Simulation summary

Ga$_{2}$CS (R3m), ε_[0001] = +2%, uniaxial by PBEsol => unit-cell edge length a 3.496 Å, length of lattice vector c 18.72 Å, crystal density 4.614 g/cm³, ⟨d$_{NN}$⟩ 2.092 Å, shortest C–neighbor distance in the first coordination shell 1.983 Å, maximum first-shell C–neighbour separation r$_{max}$ 2.049 Å
Cd$_{2}$SSe (P3m1) by PET-OMAD-S (machine-learned potential) => lowest zone-center optical phonon frequency (negative if imaginary) 36.44 cm-1
hafnium titanium nitride Hf$_{2}$Ti$_{3}$N$_{5}$ (R-3m) by LDA => density of electronic states g(E) within roughly 0.2 eV on either side of the Fermi level 0.405 states/eV per atom
niobium titanium tungsten nitride Nb$_{2}$Ti$_{3}$W$_{3}$N$_{8}$ (P3m1), under biaxial strain of +3% in the (0001) plane by r2SCAN => calculated energy band gap 0.0 eV
NiLiSe$_{2}$S$_{2}$ (P2/m) by PBEsol => average of the 6 shortest interatomic distances from the Li site 2.568 Å
strontium hafnium zirconium oxide Sr$_{2}$HfZrO$_{6}$ (Pmna) by PBEsol => effective mass of electrons 0.62 m_e
zinc-blende ZnS (F-43m), -1% uniaxial strain along [111] by PW91 => V/N 20 Å3/atom [measured: unstrained ZnS (F-43m): volume = 19.09 Å³/atom (diffraction)]
rocksalt silver bromide (Fm-3m) by HSE03 => calculated energy band gap 1.8 eV [measured: band gap = 2.5 eV (powder, UV-vis diffuse reflectance)]
Na$_{2}$S (sodium sulfide) (P6$_{3}$/mmc), P = 4 GPa by PBE => V/N 18 Å3/atom [measured: Na2S (Fm-3m) at ambient pressure: volume = 23.39 Å³/atom (diffraction)]
BiMnO$_{3}$ (bismuth manganite) (R3m), under biaxial strain of -1% in the (11-20) plane by PBE => density of electronic states g(E) within roughly 0.2 eV on either side of the Fermi level 0.132 states/eV per atom, electron spin polarization in an energy window around E$_{F}$ 99.91 %, largest local spin magnetic moment μ$_{spin}$ 3.673 Bohr magnetons, E(ε) − E(0) 1.652 meV/atom, ⟨σ$_{∥}$⟩ (tension positive) -1.790 GPa [measured: unstrained BiMnO3 (monoclinic perovskite, C2): ordered moment = 3.2 μB (for Mn, 20 K, neutron powder diffraction)]
rock-salt InP (Fm-3m) by PBE+D3(BJ) => calculated energy band gap 0.0 eV [measured: InP (phase not stated): band gap = 1.42 eV (at low temperature)]
Al$_{4}$P$_{3}$Sb (Amm2) by SevenNet-l3i5 (machine-learned potential) => V/N 23 Å3/atom
ZnPbPAs (R3m) by PBE => V/N 26 Å3/atom
CdSnPSb (R3m), P = 4 GPa by SevenNet-0 (machine-learned potential) (remark: doubtful: it relaxed to a cell whose proportions differ from the given one's by over 8%) => V/N 28 Å3/atom
GeSSe (P3m1) by PBE+D3(BJ) => density of electronic states g(E) within roughly 0.2 eV on either side of the Fermi level 0.208 states/eV per atom
CuAl$_{2}$ (copper dialuminide) (I4/mmm) by PBE => V/N 15 Å3/atom [measured: CuAl2 (I4/mcm): volume = 14.96 Å³/atom (diffraction)]
tantalum tungsten nitride TaW$_{2}$N$_{3}$ (Amm2), +3% biaxial strain parallel to (100), zero out-of-plane strain by MACE-MPA-0 (machine-learned potential) => E(ε) − E(0) 47.63 meV/atom, ⟨σ$_{∥}$⟩ (tension positive) 21.56 GPa
SnSSe, sheet, +1% biaxial strain in its plane by PBEsol => E$_{vac}$ − E$_{VBM}$ 6.2 eV
lutetium indium telluride LuInTe$_{2}$ (I4/mcm) by vdW-DF-C09 (remark: doubtful: it includes the strain energy of another functional's geometry) => formation energy -0.7 eV atom⁻¹
BiSb$_{3}$SeTe$_{5}$ (R3m), ε_[001] = -1.5%, uniaxial by PET-MAD-S 1.6+D3(BJ) (machine-learned potential) => V/N 32 Å3/atom
Cd3SSeTe (Cc) by HSE06@PBE => calculated energy band gap 1.3 eV
SrCaTiSnO$_{6}$ (Pmmm) by PW91 => V/N 13 Å3/atom
rocksalt lead selenide (Fm-3m), P = 2 GPa by r2SCAN => effective mass of electrons 0.14 m_e [measured: PbSe (Fm-3m) at ambient pressure: electron mass = 0.3 m_e (average weighted mass)]
intermetallic PtCu$_{5}$Al$_{2}$ (R-3m), P = 4 GPa by BLYP => density of electronic states g(E) within roughly 0.2 eV on either side of the Fermi level 0.253 states/eV per atom